Simulation summary

At the LDA level, ZrTi<sub>2</sub>GeO<sub>8</sub> [P2] (+3% strain applied along the [010] axis) shows an average electron effective mass of 0.89 m_e. According to PBEsol, Ag<sub>5</sub>CdSn<sub>2</sub> [Pmm2] has a longest Cd–neighbour distance in the first coordination sphere of 3.148 Å. At the PBEsol level, ZnSiO<sub>3</sub> [Ibam] shows a volume per atom of 14 Å3/atom. Experiment gives ZnSiO3 (C2/c) a volume of 11.05 Å³/atom (diffraction). At the PBE level, Ge<sub>3</sub>Si<sub>3</sub>N<sub>8</sub> [Pm] (+3% axial strain along [100] at fixed cross-section) shows an average nearest-neighbor distance of 1.786 Å, a distance from silicon to the closest atom in its first coordination shell of 1.749 Å and a longest Si–neighbour distance in the first coordination sphere of 1.796 Å.